Simulation summary

crystal & symmetry & case & method & remark & result & expt. \\
\hline
CuO & Fm-3m & on the lattice of NiO & DFT-PBE & - & avg. Fermi velocity vF 4.615 10⁵ m/s; GH 39.81 GPa; stiffness matrix element C44 48.24 GPa; transverse sound velocity vt of the polycrystalline aggregate 2.374 km s⁻¹; Debye temperature (elastic) 380.2 K & unstrained CuO (C2/c): shear modulus 47 GPa (polycrystal, measured elastic data extrapolated to full density), Debye temperature 390 K (calorimetric, low-temperature heat capacity) \\
HfZrN2 & No. 187 & -0.5% uniaxial strain along [1-100] & optB86b-vdW & doubtful & avg. Fermi velocity vF 4.645 10⁵ m/s & - \\
cubic Mn3Ga & No. 225 & -0.5% biaxial strain in the (001) plane & DFT-PBE & not the ground state & avg. Fermi velocity vF 1.493 10⁵ m/s; largest local spin magnetic moment μ_spin 1.320 Bohr magnetons; E_strain 0.166 meV atom⁻¹; half-trace of the in-plane stress tensor (compression negative) -0.371 GPa & unstrained Mn3Ga (I4/mmm): ordered moment 3 μB (powder, for Mn, neutron diffraction) \\
AgAlOSe & Pmm2 & at 2 GPa & r2SCAN+D3(BJ) & - & avg. Fermi velocity vF 4.963 10⁵ m/s & - \\
fcc La & - & - & rSCAN & - & avg. Fermi velocity vF 4.074 10⁵ m/s & - \\
hcp Rh & - & - & TPSS & doubtful & avg. Fermi velocity vF 3.657 10⁵ m/s & - \\
Ta2ZnPb & No. 47 & - & DFT-PBE & doubtful & avg. Fermi velocity vF 4.212 10⁵ m/s & - \\
Cu2PtNi & Cmmm & - & DFT (LDA) & - & avg. Fermi velocity vF 2.665 10⁵ m/s; largest local spin magnetic moment μ_spin 0.262 Bohr magnetons & - \\
cubic ReO3 & Pm-3m & - & DFT (r2SCAN) & - & avg. Fermi velocity vF 8.775 10⁵ m/s & - \\
Al3Co & No. 221 & - & DFT (LDA) & doubtful & avg. Fermi velocity vF 5.544 10⁵ m/s & - \\
TiTaRu2 & Fm-3m & at 12 GPa & DFT (r2SCAN) & - & avg. Fermi velocity vF 3.869 10⁵ m/s & - \\
LiNi & No. 221 & - & WC & doubtful & avg. Fermi velocity vF 3.424 10⁵ m/s & - \\